When the (10-16) surface of ZnRe3N6 (P63/mcm) is calculated with DFT (PBEsol), the surface energy is 1.35 J/m². When monoclinic Ra2GeO4 (C2/m) is calculated with HSE06 hybrid DFT, the calculated least direct gap is 4.98 eV. When orthorhombic ThAuH (Cmcm) is calculated with HSE06 hybrid DFT, the calculated band gap is 0.00 eV. When Ni13Fe2O16 (C2/m) is calculated with HSE06 hybrid DFT, the calculated band gap is 3.19 eV. When natisite-type Li2TiGeO5 is calculated with r2SCAN meta-GGA, the density is 3.69 g/cm³, the energy above competing phases is 1 meV/atom and the cohesive energy is 5.41 eV/atom. When trigonal MgSiTeO6 (P312) is calculated with HSE06 hybrid DFT, the calculated band gap is 5.17 eV. When HfTaOsSn (P4/nmm) is calculated with r2SCAN meta-GGA, the volume is 19.5 Å³ per atom. We ran r2SCAN+rVV10 on monoclinic Sc3RuBr4 (P2_1/m) and found that its net moment is 0.00 μB per atom. We ran G0W0 with spin-orbit coupling on rhombohedral K3Bi3HfS8 (R-3m) and found that its calculated band gap is 1.75 eV. We ran r2SCAN+U+rVV10 on trigonal Mn13Si2I24 (P-3) (remark: the magnetic order is undecided) and found that its net moment is 1.51 μB per atom. We ran DFT (PBEsol) on tetragonal Sc5Ta2N5 (I4/mmm) (compare: mixture) and found that its band gap in PBEsol is 0.00 eV. We ran r2SCAN meta-GGA on MgScZrN3 (C2/m) and found that its net moment is 0.00 μB per atom. When LiCuO2 (P21/c) is calculated with r2SCAN+U, the density is 4.67 g/cm³ and the energy above competing phases is 26 meV/atom. When orthorhombic Sr6Mn2TiGe3O18 (Cmmm) (ion: H, by: interstitial, directions: 1) is calculated with a search for hops corrected in HSE06 (with a learned potential, which alone relaxed some or all structures), the migration barrier for interstitial H along the easiest path, by HSE06 is 0.3 eV. When Mg6Ti9N16 (C2/m) is calculated with r2SCAN meta-GGA, the energy of formation is -1.56 eV per atom. We ran HSE06 (on a learned potential's structures, which DFT didn't relax again where its forces were small, with any size correction from that potential's own relaxations, and in HSE06's lattice) on rhombohedral chromium(III) oxide (R-3c) (ion: Cu, by: interstitial, directions: 1) and found that its migration barrier for interstitial Cu along the easiest path, by HSE06 is 2.97 eV. When tetragonal Ag15AuGa8B8O32 (I-4) is calculated with r2SCANh, the net moment is 0.00 μB per atom. We ran r2SCAN+U on monoclinic NiMo2O7 (P2_1) and found that its net moment is 0.00 μB per atom. When hexagonal Ni2SbTe2 (P6_3/mmc) is calculated with r2SCAN meta-GGA, the volume is 21.7 Å³ per atom. Experiment gives it a volume of 20.63 Å³/atom (diffraction). When rhombohedral Cd4TeS7 (R3) is calculated with the study of doping limits (r2SCAN+rVV10, against HSE06's band edges), the p-type doping limit above the valence-band top is 0.00 eV. When cubic potassium thorium phosphate (P2_13) is calculated with r2SCAN meta-GGA, the calculated band gap is 5.66 eV. When the (112) surface of Cd2(SO4)S (I-42d) is calculated with r2SCAN meta-GGA, the surface energy is 0.37 J/m². We ran r2SCAN meta-GGA on tetragonal Ba2SrLaRu2Nb2O12 (P4_2/nnm) and found that its net moment is 0.05 μB per atom. We ran r2SCAN+rVV10 on TlSbO3 (P-31c) and found that its bulk modulus is 43 GPa.